| formula | space group | case | lab value | functional | mean atomic volume [Å^3/atom] |
|---|---|---|---|---|---|
| RbVI₆ | C2/m | - | - | DFT-PBEsol | 39.6 |
| AgGaTe₂ | I4̄2d | - | volume 29.51 Å³/atom (diffraction) | DFT-r2SCAN | 30.7 |
| Sn₇C | Pm | - | - | DFT-HSE06 | 29.4 |
| ordered Mg₀.₂Cd₀.₈Te | R3m | - | - | DFT-r2SCAN | 35.0 |
| HfSn₃O₈ | P4̄m2 | - | - | DFT-r2SCAN | 13.7 |
| Co₂Al₂Si | P3̄m1 | - | - | HISS | 12.3 |
| ordered RuGa₀.₅Al₀.₅ | Fm3̄m | - | - | DFT-r2SCAN | 13.4 |
| Ca2Ag2Al | Immm | - | - | DFT-HSE06 | 24.6 |
| anti-CdI2-type Ti₂O | - | - | - | DFT-HSE06 | 11.9 |
| BaPdBiO6 | P312 | - | - | SevenNet-0 (machine-learned potential) | 17.0 |
| alpha2-Ti₃Ga | - | - | volume 16.54 Å³/atom (diffraction) | MACE-MPA-0 (machine-learned potential) | 16.4 |
| Hf₂GaN | R3m | at a pressure of 10 GPa | - | optB88-vdW | 14.7 |
| Cd3ZnSeTe3 | R3m | - | - | DFT-r2SCAN | 31.9 |
| VAl₂ | Cmmm | - | - | DFT-r2SCAN | 14.4 |
| Ag₂Te₂Se | C2/m | - | - | DFT-PBEsol | 25.2 |
| RuRh | Pmmn | - | - | DFT-PBEsol | 13.4 |
| Ti2Pd2GeSi | R3m | - | - | PET-OMat-S (machine-learned potential) | 17.3 |
| K₂TeBr₆ | I4/m | - | K2TeBr6 (Fm-3m): volume 34.47 Å³/atom (diffraction) | DFT-PBEsol | 33.0 |
| SrGe₅Te₆ | C2/m | - | - | r²SCAN+rVV10+SOC | 28.4 |
| ScInPbCl6 | P312 | - | - | r²SCANh | 32.0 |
| ZrTi3C4 | I4/mmm | - | - | SevenNet-l3i5 (machine-learned potential) | 11.0 |
| AuCuCoSn | P3m1 | - | - | DFT (LDA) | 16.1 |
| MgLaNiSi2 | I-4m2 | - | - | DFT (LDA) | 17.5 |
| HfRuNiAl | F4̄3m | - | - | optB86b-vdW | 14.6 |
| TaW₂Mo | Immm | at a pressure of 8 GPa | - | PET-OMAD-S (machine-learned potential) | 15.6 |
| K₂HgBr₃Cl | Cm | - | - | PET-OMat-S+D3(BJ) (machine-learned potential) | 32.4 |
| ordered Hf₀.₅Zr₀.₅N | P6₃/mmc | - | - | DFT-PBEsol | 11.6 |
| ZrSnPtS₆ | P3m1 | - | - | rVV10 | 21.9 |
| Ga4AlN4As | Imm2 | - | - | r²SCAN+SOC | 13.0 |
| LaRh₂B₂N | I4/mmm | - | - | r²SCAN-L | 12.7 |
| NbAs | I4₁md | - | volume 17.39 Å³/atom (diffraction) | MS-B86bl | 17.3 |
| InCuHgSiS4 | I-4 | - | - | PET-MAD-S 1.6 (machine-learned potential) | 21.6 |